Task: estimate the DFT-LDA result for Al2NbB4 [Immm].
Answer: volume 9.3 Å³ per atom

Task: estimate the DFT (PBEsol) result for BiCuBaS$_{3}$ [P2$_{1}$/m] ([010] axis strained uniaxially by -0.75%).
Answer: volume 24.3 Å³ per atom

Task: estimate the DFT (r2SCAN) result for RhCoZr$_{2}$ [Cmmm].
Answer: volume 16.7 Å³ per atom

Task: estimate the MACE-MPA-0 (machine-learned potential) result for Ti3Co3NiPtAl2 [Cm].
Answer: volume 13.3 Å³ per atom

Task: estimate the MACE-MPA-0 (machine-learned potential) result for Ga7Sb3As4 [R3m].
Answer: volume 26.3 Å³ per atom

Task: estimate the PET-MAD-S 1.6 (machine-learned potential) result for Al$_{3}$BNP$_{3}$ [Cm] ((010) biaxial strain, ε = +1%).
Answer: volume 15.8 Å³ per atom

Measurements on CrPO4 (Imma) at ambient pressure find a volume of 11.74 Å³/atom (diffraction).
Q: What does DFT (PBEsol) give for CrPO4 [Cmcm] (at 15 GPa)?
A: The volume is 9.3 Å³ per atom.

Task: estimate the DFT (PBEsol) result for ordered In$_{0.125}$Ga$_{0.375}$Al$_{0.5}$N [P3m1] (under 6 GPa).
Answer: volume 11.1 Å³ per atom